{"compound": "calcium sulphate", "space_group": "No. 88", "method": "r2SCAN", "volume [Å³ per atom]": 11.4, "experiment": "CaSO4 (Cmcm): volume = 12.72 Å³/atom (diffraction)"}
{"compound": "Mn2GaSb", "space_group": "P4/nmm", "method": "r2SCAN", "magnetic moment [μB per atom]": 0.00}
{"compound": "manganese gallium phosphide (Mn2Ga6P)", "space_group": "No. 123", "method": "r2SCAN", "largest atomic moment [μB]": 3.17, "magnetisation [T]": 0.00, "size of the spin polarisation at Fermi level [%]": 0.00, "lead of parallel spins over the best other order [meV per magnetic atom]": -155}
{"compound": "Ca1 Fe1 O8 P2 Sr1", "space_group": "No. 2", "method": "r2SCAN+U", "formation energy [eV per atom]": -2.87}
{"compound": "Th2Tc3Fe intermetallic", "space_group": "No. 12", "system": "nonmagnetic calculation", "method": "r2SCAN", "volume [Å³ per atom]": 18.6}
{"compound": "cobalt tin germanide (CoSnGe)", "space_group": "No. 26", "method": "r2SCAN", "density [g/cm³]": 7.72, "energy above competing phases [meV/atom]": 73, "cohesive energy [eV/atom]": 3.95, "states at Fermi level [per eV per atom]": 0.22}
{"compound": "nickel boride (NiB3)", "space_group": "No. 139", "method": "the learned potential PET-OMATPES, at its own relaxed structure and not DFT's", "volume in a learned potential, at its own relaxed structure [Å³ per atom]": 8.67, "formation energy in a learned potential, at its own relaxed structures [eV per atom]": 0.250, "energy above rivals in a learned potential, at its own relaxed structures [meV per atom]": 373}
{"compound": "As1 Cd3 Cr8 In1 S12 Se3", "space_group": "No. 6", "method": "r2SCAN", "bulk modulus [GPa]": 85}
{"compound": "As2 Au2 Ba1 O8", "space_group": "No. 2", "method": "HSE06", "calculated least direct gap [eV]": 2.55}
{"compound": "Mn3CoIr4 intermetallic", "space_group": "No. 194", "method": "r2SCAN", "magnetic moment [μB per atom]": 0.00}
{"compound": "Ge1 Mn1 Ni2 O6", "space_group": "No. 146", "method": "r2SCAN+U", "remark": "the magnetic order is undecided", "largest atomic moment [μB]": 2.62, "magnetisation [T]": 0.12, "lead of parallel spins over the best other order [meV per magnetic atom]": -21}
{"compound": "vanadium dioxide", "space_group": "No. 51", "method": "r2SCAN+U", "largest atomic moment [μB]": 0.85, "magnetisation [T]": 0.39, "lead of parallel spins over the best other order [meV per magnetic atom]": 5}
{"compound": "Li2NiPt6Ga3 intermetallic", "space_group": "No. 139", "method": "PBEsol", "bulk modulus [GPa]": 189}
{"compound": "lanthanum cobalt silicide (LaCoSi2)", "space_group": "No. 63", "system": "(110) surface plane", "method": "r2SCAN", "work function [eV]": 2.72}
{"compound": "Fe6NiIr3 intermetallic", "space_group": "No. 160", "system": "(11-20) surface plane", "method": "r2SCAN", "work function [eV]": 4.91}
{"compound": "Ge5 S1 Se4", "space_group": "No. 9", "method": "r2SCAN+rVV10", "volume [Å³ per atom]": 23.3}
{"compound": "SrCu2Sn2 intermetallic", "space_group": "No. 11", "method": "the learned potential PET-MAD, at its own relaxed structure and not DFT's", "volume in a learned potential, at its own relaxed structure [Å³ per atom]": 22.03, "formation energy in a learned potential, at its own relaxed structures [eV per atom]": -0.363, "energy above rivals in a learned potential, at its own relaxed structures [meV per atom]": 16}
{"compound": "barium yttrium iridium oxide (Ba3Y2Ir2O12)", "space_group": "No. 224", "method": "r2SCAN", "remark": "the magnetic order is undecided", "largest atomic moment [μB]": 1.11, "magnetisation [T]": 0.00}
{"compound": "Mg2Cd3S5", "space_group": "C2", "method": "HSE06", "calculated band gap [eV]": 3.01}
{"compound": "lanthanum nickel antimonide (La4NiSb5)", "space_group": "No. 63", "method": "r2SCAN+rVV10", "calculated band gap [eV]": 0.00}
{"compound": "antimony arsenide", "space_group": "No. 62", "method": "r2SCAN+rVV10", "density [g/cm³]": 5.99, "energy above competing phases [meV/atom]": 14, "cohesive energy [eV/atom]": 2.91, "states at Fermi level [per eV per atom]": 0.03, "experiment": "SbAs (allemontite, R-3m): density = 6 g/cm³"}
{"compound": "Al3 N1 O3", "space_group": "No. 166", "method": "r2SCAN", "formation energy [eV per atom]": -2.77}
{"compound": "As2 Rb6 S4 Se3 Te1", "space_group": "No. 11", "method": "HSE06", "formation energy [eV per atom]": -0.92}
{"compound": "Co2Be2Al intermetallic", "space_group": "No. 123", "method": "r2SCAN", "formation energy [eV per atom]": -0.31}